DFT results

crystal, space group, case, functional, remark, result, measured
PbTiCSn, P3m1, -, DFT-PBEsol, -, density of states within about 0.4 eV of the Fermi level 0.591 states/eV per atom, -
ordered Cs0.2Rb0.8, C2/m, -, DFT-r2SCAN, -, volume 99.7 Å³/atom, -
zinc-blende gallium(III) nitride, -, -, DFT (LDA), -, longitudinal speed of sound in a polycrystal 7.418 km/s; transverse speed of sound in a polycrystal 4.196 km/s; elastic Debye temperature 621.7 K, "GaN (P63mc): transverse speed of sound 4.444 km/s (single crystal, average of measured single-crystal elastic constants); GaN (wurtzite, P63mc): longitudinal speed of sound 8 km/s, Debye temperature 600 K"
A15 Mo3Os, Pm-3n, "under biaxial strain of +2.4% in the (001) plane, other dimensions fixed", PET-OMat-S (machine-learned potential), -, "energy relative to the unstrained cell 33.45 meV/atom; mean in-plane stress, positive in tension 13.71 GPa", -
PbSnSeTe, P4/mmm, "under biaxial strain of -3% in the (001) plane, other dimensions fixed", PET-OMat-S (machine-learned potential), -, "energy relative to the unstrained cell 23.09 meV/atom; mean in-plane stress, positive in tension -4.218 GPa", -
MgCd2Te3, P3m1, "biaxial ε∥ = -1%, (0001) plane", DFT-PBEsol, doubtful, static permittivity 10.3, -
Co2AgCu3, Pm, -, RPBE, -, energy of formation 0.22 eV/atom, -
MoTi3Nb2N6, P4/mmm, -, PET-OMat-S (machine-learned potential), -, shear modulus (Hill average) 71.10 GPa; Young's modulus (Hill average) 196.5 GPa; elastic constant C11 424.0 GPa; elastic constant C12 274.4 GPa; elastic constant C13 139.9 GPa; elastic constant C33 533.4 GPa, -